{"compound": "Pa2ThKO3N3", "space_group": "C2/m", "method": "HSE06", "theoretical band gap [eV]": 2.95}
{"compound": "SnHfBa2O6", "space_group": "Fm-3m", "method": "G0W0 with spin-orbit coupling", "theoretical band gap [eV]": 6.35}
{"compound": "CaBa4TeO8", "space_group": "Cmmm", "method": "HSE06", "theoretical band gap [eV]": 4.24}
{"compound": "TiMn2N3", "space_group": "P4/mmm", "method": "r2SCAN", "theoretical band gap [eV]": 0.00}
{"compound": "Ni15Ti4Sb", "space_group": "P4/m", "method": "r2SCAN", "theoretical band gap [eV]": 0.00}
{"compound": "Co2LaP4", "space_group": "I4/mmm", "method": "PBEsol", "theoretical band gap [eV]": 0.00}
{"compound": "MgBiAsIBr", "space_group": "R3m", "method": "HSE06+D3", "theoretical band gap [eV]": 1.46}
{"compound": "CaSnF6", "space_group": "R-3", "method": "HSE06", "theoretical band gap [eV]": 8.10}
{"compound": "Th2SrBaCs4O8", "space_group": "C2/m", "method": "HSE06", "theoretical band gap [eV]": 3.58}
{"compound": "WTiAs4", "space_group": "C2/m", "method": "r2SCAN", "theoretical band gap [eV]": 0.00}
{"compound": "MoSb2O8", "space_group": "P21", "method": "r2SCANh", "theoretical band gap [eV]": 2.56}
{"compound": "Ge7Si8SeS32", "space_group": "P2", "method": "r2SCANh", "theoretical band gap [eV]": 2.32}
{"compound": "HP-Bi2O3", "method": "HSE06", "theoretical band gap [eV]": 2.63, "measured": "Bi2O3 (phase not stated): band gap 2.8 eV (300 K, direct)"}
{"compound": "MgRuS2O8", "space_group": "C2/m", "method": "HSE06", "theoretical band gap [eV]": 3.47}
{"compound": "Cu2BaO4", "space_group": "C2/m", "method": "HSE06", "theoretical band gap [eV]": 2.87}
{"compound": "HfNTe", "space_group": "R-3m", "method": "r2SCAN", "theoretical band gap [eV]": 0.00}
{"compound": "alpha-MoNiO4", "method": "r2SCAN+U+rVV10", "theoretical band gap [eV]": 3.10, "measured": "band gap 2.35 eV (monoclinic alpha-MoNiO4, powder, UV-Vis absorption)"}
{"compound": "SrLaYScO5Cl", "space_group": "P4/nmm", "method": "HSE06", "theoretical band gap [eV]": 5.34}
{"compound": "Mo2WV2O12", "space_group": "P21/c", "method": "HSE06", "theoretical band gap [eV]": 2.57}
{"compound": "AgGeF5", "space_group": "C2/c", "method": "r2SCAN", "theoretical band gap [eV]": 2.82}
{"compound": "Zn15Mo", "space_group": "P-6m2", "method": "r2SCAN+rVV10", "theoretical band gap [eV]": 0.00}
{"compound": "BaO2", "space_group": "Pa-3", "method": "r2SCAN+rVV10", "theoretical band gap [eV]": 3.02}
{"compound": "CaBa2B2N4", "space_group": "R-3m", "method": "HSE06", "theoretical band gap [eV]": 3.29}
{"compound": "Mg12SbTe10I", "space_group": "P-42m", "method": "HSE06", "theoretical band gap [eV]": 2.80}
{"compound": "VLiO3", "space_group": "P21/c", "method": "r2SCANh", "theoretical band gap [eV]": 4.43, "measured": "VLiO3 (C2/c): band gap 3.1 eV (powder, 295 K, diffuse reflectance)"}
{"compound": "GaBe2PN4", "space_group": "Pmn21", "method": "HSE06", "theoretical band gap [eV]": 6.22}
{"compound": "Ga3AsS3", "space_group": "Cm", "method": "HSE06", "theoretical band gap [eV]": 2.09}
{"compound": "Cr2Mg3O9", "space_group": "Cmcm", "method": "HSE06", "theoretical band gap [eV]": 3.99}
{"compound": "PaPrO4", "space_group": "I41/amd", "method": "HSE06", "remark": "4f levels left out", "theoretical band gap [eV]": 4.38}
{"compound": "Cu2SiSe3", "space_group": "Imm2", "method": "HSE06", "theoretical band gap [eV]": 0.62}
{"compound": "Sm3Sc(HO2)(SeO4)4(OH)3·4H2O", "space_group": "P1", "method": "HSE06", "remark": "4f levels left out", "theoretical band gap [eV]": 4.80}
{"compound": "HgNa8Te4", "space_group": "P4/mmm", "method": "DD-RSH-CAM with spin-orbit coupling", "theoretical band gap [eV]": 2.01}